MACE-MPA-0 (machine-learned potential) gives Hg$_{2}$Cd$_{4}$SeTe$_{5}$ (No. 156) ((0001)-plane biaxial strain: +1.2%) a volume of 36.3 Å³/atom. SCAN gives Zr$_{2}$AlKO$_{6}$ (No. 38) a volume of 17.8 Å³/atom. LDA predicts that HfBi$_{2}$PbO$_{6}$ (No. 146) has a volume of 15.0 Å³/atom. GGA-PBE gives Cu$_{6}$PtCo (No. 187) a volume of 12.4 Å³/atom. MACE-MPA-0 (machine-learned potential) predicts that SnTi$_{3}$ (No. 221) has a volume of 18.0 Å³/atom. GGA-PBE gives Nb$_{2}$TaN$_{3}$ (No. 38) ([100] axis strained uniaxially by -1%) a volume of 10.7 Å³/atom. PBE+U gives Li2Co2Ta2O9 (P-3c1) a volume of 10.0 Å³/atom. MACE-MPA-0 (machine-learned potential) predicts that ordered In$_{0.5}$Ga$_{0.5}$P$_{0.5}$Sb$_{0.5}$ (No. 17) has a volume of 28.0 Å³/atom. Experimentally, Hf (P63/mmc) at ambient pressure has a volume of 22.35 Å³/atom (diffraction). GGA-PBEsol gives hcp Hf (No. 194) (1.5 GPa) a volume of 21.3 Å³/atom. PET-OMAD-S (machine-learned potential) predicts that ordered ZnS$_{0.5}$Te$_{0.5}$ (No. 115) ((001)-plane biaxial strain: -2%) has a volume of 23.0 Å³/atom. r²SCAN predicts that Pt$_{3}$Ti$_{3}$GeSi$_{2}$ (No. 189) ((0001)-plane biaxial strain: -1%) has a volume of 15.0 Å³/atom. GFN1-xTB (tight binding) gives TiMoS$_{4}$ (No. 164) ((0001)-plane biaxial strain: -1.5%) (remark: doubtful: it relaxed to a cell whose proportions differ from the given one's by over 8%) a volume of 17.2 Å³/atom. GFN1-xTB (tight binding) predicts that Ti$_{4}$CN (No. 119) ((001)-plane biaxial strain: +1%) has a volume of 12.6 Å³/atom. GGA-PBEsol predicts that K$_{2}$FBr (No. 38) (8 GPa) has a volume of 21.8 Å³/atom. In the lab, unstrained CoSrO3 (Pm-3m) shows a volume of 11.23 Å³/atom (diffraction). PET-OMat-S (machine-learned potential) predicts that cubic perovskite CoSrO$_{3}$ ((001)-plane biaxial strain: -0.5%) has a volume of 11.5 Å³/atom. MACE-MPA-0 (machine-learned potential) predicts that BiNaTeSe (No. 156) (P3m1 ordering, 50% unlike pairs) has a volume of 38.3 Å³/atom. PET-OMat-S (machine-learned potential) gives ordered Mo$_{0.5}$W$_{0.5}$Sb (No. 164) a volume of 21.7 Å³/atom. GFN1-xTB (tight binding) gives GaB$_{3}$P$_{4}$ (No. 215) a volume of 14.6 Å³/atom. LDA predicts that In2GaAlSb4 (Pmm2) (-1% uniaxial strain along [010]) has a volume of 30.7 Å³/atom. GGA-PBE gives HfCdZnGeO$_{6}$ (No. 146) ((0001)-plane biaxial strain: +0.75%) a volume of 11.5 Å³/atom. As measured, Ni2CuSn (Fm-3m) at ambient pressure has a volume of 13.05 Å³/atom (diffraction). optB86b-vdW gives Ni2CuSn (F-43m) (at 1.5 GPa) a volume of 13.1 Å³/atom. Experimentally, Ga2Y (P6/mmm) has a volume of 21.10 Å³/atom (diffraction). MACE-MPA-0 (machine-learned potential) predicts that Ga$_{2}$Y (No. 191) has a volume of 21.2 Å³/atom. PET-OMAD-S (machine-learned potential) gives Mo$_{2}$W$_{2}$NbSi$_{10}$ (No. 69) ((100)-plane biaxial strain: +0.8%) a volume of 13.7 Å³/atom. GGA-PBEsol gives TaLaBa$_{2}$O$_{6}$ (No. 148) a volume of 15.9 Å³/atom.